Calculated properties

## TiRh7 (No. 225), +1% equibiaxial strain in (110)
hybrid DFT (HSE06) results
V/N: 13.8 A^3/atom

## CsClF2 (No. 166)
hybrid DFT (HSE06) results
remark: doubtful: it relaxed to a cell whose proportions differ from the given one's by over 8%
V/N: 30.8 A^3/atom

## Sc6TeSe (No. 38)
hybrid DFT (HSE06) results
V/N: 22.5 A^3/atom

## Mg2Pt2ZnIn (No. 115)
hybrid DFT (HSE06) results
V/N: 20.0 A^3/atom

## NaIrS2 (P-3m1)
hybrid DFT (HSE06) results
V/N: 17.9 A^3/atom

## BiSbSeTe2 (R3m)
rVV10 results
V/N: 33.0 A^3/atom

## CdSnGeO5 (C2/c)
DFT-PBEsol results
V/N: 12.8 A^3/atom

## Sr2Cu2Al (No. 166)
DFT (r2SCAN) results
V/N: 29.3 A^3/atom

## IBr3 (P-1)
rev-vdW-DF2 results
V/N: 34.4 A^3/atom

## Sn2MgO3 (No. 31), -1% equibiaxial strain in (001)
DFT-PBEsol results
V/N: 18.3 A^3/atom

## TaMoCo10 (No. 148)
SevenNet-l3i5 (machine-learned potential) results
V/N: 11.6 A^3/atom

## MgVO3 (Cmcm)
DFT (r2SCAN) results
V/N: 13.9 A^3/atom
experiment: MgVO3 (Cmmm): volume = 13.88 Å³/atom (diffraction)

## C12H16CdN2S8 (C2/m)
r2SCAN+D3(BJ) results
V/N: 13.6 A^3/atom

## HfMoSiC3 (P3m1)
DFT-PBEsol results
V/N: 12.8 A^3/atom

## MgAg2SnS4 (No. 23)
PET-OMAD-S (machine-learned potential) results
V/N: 21.9 A^3/atom

## Sr2RuFeO6 (No. 12), under uniaxial strain of +0.5% in the [100] direction
DFT-PBEsol results
remark: doubtful
V/N: 11.5 A^3/atom

## Sc3InGa2Al4As10 (No. 5)
PET-MAD-S 1.6 (machine-learned potential) results
V/N: 25.0 A^3/atom

## RbMgAuTe2 (No. 119)
hybrid DFT (HSE06) results
V/N: 31.6 A^3/atom

## TaCu6Al5 (Cmmm)
DFT-PBEsol results
V/N: 13.3 A^3/atom

## CrWCo10 (No. 8)
DFT-PBEsol results
remark: doubtful
V/N: 10.7 A^3/atom

## InGa4P2N2Sb (Cm), at 2.5 GPa
BLYP results
V/N: 20.0 A^3/atom

## C2As2F12N2Te4 (No. 14), under an applied pressure of 4 GPa
r2SCAN+D3(BJ) results
V/N: 15.8 A^3/atom

## BaCaPb (No. 62), under an applied pressure of 1 GPa
DFT-PBEsol results
V/N: 36.4 A^3/atom

## Pt4Au2Ag3 (C2/m)
DFT-PBEsol results
V/N: 15.9 A^3/atom

## Ti4WCu3 (P4/mmm)
DFT-PBEsol results
V/N: 14.5 A^3/atom

## Sc2MnVO6 (No. 146)
DFT (r2SCAN) results
V/N: 10.9 A^3/atom

## Sn4C2AsSe (P-6m2)
DFT (r2SCAN) results
V/N: 18.8 A^3/atom

## AlMo3 (No. 225)
DFT (r2SCAN) results
V/N: 15.3 A^3/atom

## Ca3LaSe4 (No. 65), under uniaxial strain of -2.25% in the [010] direction
DFT-PBEsol results
V/N: 25.3 A^3/atom

## FeAlPb (No. 107)
SCAN results
V/N: 18.8 A^3/atom

## CsCl-type LaIn (No. 221)
r2SCAN+SOC results
V/N: 30.9 A^3/atom

## Pd2NiSi4 (C2/m), +1.6% uniaxial strain along [100]
MACE-MPA-0 (machine-learned potential) results
V/N: 15.0 A^3/atom